tin lead silicide Sn₃Pb₂Si₃ (P3m1), external pressure of 1 GPa by DFT (PBEsol) → volume per atom 29.4 Å³ per atom
Mg₄P₂ClI (R-3m) by PET-MAD-S 1.6 (machine-learned potential) → volume per atom 21.8 Å³ per atom
tantalum indium carbide Ta₂In₂C (R-3m) by PET-OMAD-S (machine-learned potential) → volume per atom 17.1 Å³ per atom
intermetallic In₆GaBi (P4/mmm), (100) in-plane biaxial strain of -1.5% by MACE-MPA-0 (machine-learned potential) → volume per atom 27.1 Å³ per atom
magnesium yttrium selenide MgY₂Se₄ (C2) by PET-MAD-S 1.6+D3(BJ) (machine-learned potential) → volume per atom 32.0 Å³ per atom
ZrSn₄S₄Se₆ (P3m1) by PET-OMat-S+D3(BJ) (machine-learned potential) → volume per atom 24.3 Å³ per atom
magnesium hafnium nitride MgHf₃N₄ (I4/mmm) by DFT (PBEsol) → volume per atom 11.1 Å³ per atom
strontium molybdenum sulfide SrMoS₃ (Pm-3m), external pressure of 1.5 GPa by DFT (PBEsol) → volume per atom 20.5 Å³ per atom
He (helium) (Fm-3m) by rVV10 (remark: doubtful: two programs disagree under rVV10) → volume per atom 16.7 Å³ per atom
Rb₂N₂F (C2/m) by PET-MAD-S 1.6 (machine-learned potential) → volume per atom 21.5 Å³ per atom
CuZrF₆ (copper(II) hexafluorozirconate) (I4/m) by DFT (PBEsol) → volume per atom 15.8 Å³ per atom
Ga5N2As2Sb (Cm) by DFT (PBEsol) → volume per atom 18.3 Å³ per atom
Hf₂SnS₄Se₂ (P3m1) by r²SCAN+rVV10 → volume per atom 23.6 Å³ per atom
yttrium thallium selenide YTlSe₂ (R-3m) by DFT (PBEsol) → volume per atom 27.8 Å³ per atom
intermetallic TaCo₃ (R-3m) by SevenNet-l3i5 (machine-learned potential) → volume per atom 12.0 Å³ per atom; vs experiment: volume 12.21 Å³/atom (diffraction)
intermetallic HfPd₂In (P4/mmm), (001) in-plane biaxial strain of +1.6% by DFT (PBEsol) → volume per atom 18.0 Å³ per atom
intermetallic Zr₂Ta₃Cr (R-3m) by PET-OMat-S (machine-learned potential) → volume per atom 19.1 Å³ per atom
La₃Se₂S (Immm) by DFT (PBEsol) → volume per atom 26.3 Å³ per atom
Mg2SeS (P-4m2), -1% uniaxial strain along [100] by SevenNet-l3i5 (machine-learned potential) → volume per atom 24.9 Å³ per atom
D019 MoCo₃ (P6₃/mmc), (0001) in-plane biaxial strain of -0.5% by DFT (PBEsol) → volume per atom 11.0 Å³ per atom; vs experiment: unstrained MoCo3 (P63/mmc): volume 11.69 Å³/atom (diffraction)
C4H12Br4CuN2 (C2/c), at 6 GPa by r²SCAN+D3(BJ) → volume per atom 9.8 Å³ per atom
HgCdZn2TeSe3 (Pm) by DFT (PBEsol) → volume per atom 26.7 Å³ per atom
silver copper oxide AgCuO (P2₁/m) by DFT (PBEsol) → volume per atom 14.7 Å³ per atom
CdSnO3 (R-3), at 10 GPa by SevenNet-0 (machine-learned potential) → volume per atom 12.7 Å³ per atom
β-WB (Cmcm) by HISS+SOC → volume per atom 10.2 Å³ per atom; vs experiment: WB (I41/amd): volume 10.27 Å³/atom (diffraction)
Cs₃NbSe₂Te₂ (Fmm2) by r2SCAN meta-GGA → volume per atom 45.7 Å³ per atom
intermetallic CoPb (C2/m) by DFT (PBEsol) → volume per atom 17.5 Å³ per atom
Bi2Se3 (C2/m), at 1 GPa by HSE06+D3 → volume per atom 27.8 Å³ per atom; vs experiment: Bi2Se3 (R-3m) at ambient pressure: volume 28.38 Å³/atom (diffraction)
hafnium tungsten nitride Hf₄WN₄ (I4/m), (100) in-plane biaxial strain of +2.4% by r2SCAN meta-GGA → volume per atom 12.6 Å³ per atom
PtCdIn (P4/nmm) by r2SCAN meta-GGA → volume per atom 21.8 Å³ per atom
intermetallic Ag₅Al₂ (I4/mmm), external pressure of 2.5 GPa by PET-OMat-S (machine-learned potential) → volume per atom 16.6 Å³ per atom
LaNi₂AsN (Cmcm) by r2SCAN meta-GGA → volume per atom 14.6 Å³ per atom